Within DFT-PBE, tetragonal CaTiO3 [I4/mcm] (+2% biaxial strain in the (001) plane, other dimensions held) is found to have a calculated energy gap of 2.2 eV. Measurements on unstrained CaTiO3 (Pnma) find a band gap of 3.4 eV (single crystal).
Within DFT (LDA), Ca2TiMnO6 [P4/mmm] (under 12 GPa) (remark: not the ground state) is found to have a maximum spin magnetic moment on a single atom of 2.428 μ_B.
LuGdO3 [P3m1] was studied in MACE-MPA-0 (machine-learned potential), where its lowest zone-centre optic mode frequency (negative when imaginary) equals 91.15 1/cm.
Within PET-OMAD-S (machine-learned potential), Pt3NiAl4 [R3] ((0001) plane strained biaxially by +0.5%) is found to have a lowest zone-centre optic mode frequency (negative when imaginary) of 91.31 1/cm.
TiSnO4 [Pnc2] (-2.4% uniaxial strain along [010]) was studied in DFT-PBE, where its maximum first-shell bond length around oxygen equals 2.228 Å and its mean transverse normal strain equals 0.888 %.
KInOSe [Pmm2] (+1.2% axial strain in the [100] direction) was studied in DFT-PBEsol, where its maximum first-shell bond length around indium equals 2.132 Å and its mean transverse normal strain equals -0.233 %.
NaTiV2O6 [Cm] was studied in DFT-r2SCAN, where its net magnetization equals 0.3 Bohr magnetons per atom.
NbVO4 [P-6m2] was studied in TPSS, where its net magnetization equals 0.0 Bohr magnetons per atom.